DFT results

Experimentally, ScGa3 (Pm-3m) has a volume of 17.17 Å³/atom (diffraction). Within DFT-PBEsol, L12 ScGa3 in Pm-3m is found to have a volume of 17 Å³/atom.
cubic BaSrIn$_6$ in Fm$\bar{3}$m was studied in PET-MAD-S 1.6 (machine-learned potential), where its volume equals 30 Å³/atom.
Measurements on BaSnO3 (Pm-3m) find a volume of 13.87 Å³/atom (diffraction). cubic BaSnO3 in Pm-3m was studied in revTPSS, where its volume equals 14 Å³/atom.
Within PET-OMat-S (machine-learned potential), FeCu3 in P4/mmm is found to have a volume of 12 Å³/atom.
Within PET-OMAD-S (machine-learned potential), monoclinic Si$_6$C$_5$Ge in Cm ((001) in-plane biaxial strain of +1.2%) is found to have a volume of 12 Å³/atom.
Within MACE-MPA-0 (machine-learned potential), cubic Ta$_4$C in Pm$\bar{3}$m is found to have a volume of 16 Å³/atom.
As measured, SnO2 (P42/mnm) at ambient pressure has a volume of 11.92 Å³/atom (diffraction). Within DFT-PBEsol, rutile SnO$_2$ in P4$_2$/mnm (pressurized to 8 GPa) is found to have a volume of 12 Å³/atom.
Within r2SCAN+rVV10, rhombohedral AlB$_2$N$_3$ in R32 is found to have a volume of 10 Å³/atom.
Within MACE-MPA-0 (machine-learned potential), cubic SiSn in Fm$\bar{3}$m is found to have a volume of 22 Å³/atom.
Measurements on Ca3SnO (Pm-3m) find a volume of 22.59 Å³/atom (diffraction). Within DFT-PBE, antiperovskite Ca3SnO in Pm-3m is found to have a volume of 23 Å³/atom.
LiAlHf2O6 in Pmm2 was studied in SevenNet-l3i5 (machine-learned potential), where its volume equals 13 Å³/atom.
Within PET-OMat-S (machine-learned potential), orthorhombic Lu$_2$Ni$_3$Si$_5$ in Ibam is found to have a volume of 15 Å³/atom.
Within DFT-PBE, Ga2ScN3 in P63mc (+0.8% uniaxial strain along [11-20]) is found to have a volume of 13 Å³/atom.
tetragonal GdTbP$_2$O$_8$ in I$\bar{4}$m2 was studied in PBE+U, where its volume equals 13 Å³/atom.
trigonal RbLiSO in P3m1 was studied in PET-OMAD-S (machine-learned potential), where its volume equals 22 Å³/atom.
Within DFT (LDA), Al2CS in R3m (+2% uniaxial strain along [11-20]) is found to have a volume of 15 Å³/atom.